How well do first-principles methods describe C7H3O2N2Cl (P-1)?

Volume. Measurements give 12.91 Å³/atom (294 K, diffraction). Calculations give 12.16 Å³/atom with r2SCAN+D3(BJ), 12.28 Å³/atom with r2SCAN+D3(BJ)-ATM, 12.46 Å³/atom with PET-MAD-S 1.6+D3(BJ) (machine-learned potential), 12.08 Å³/atom with rVV10, 12.67 Å³/atom with HSE06+D3 and 11.95 Å³/atom with r2SCAN+rVV10.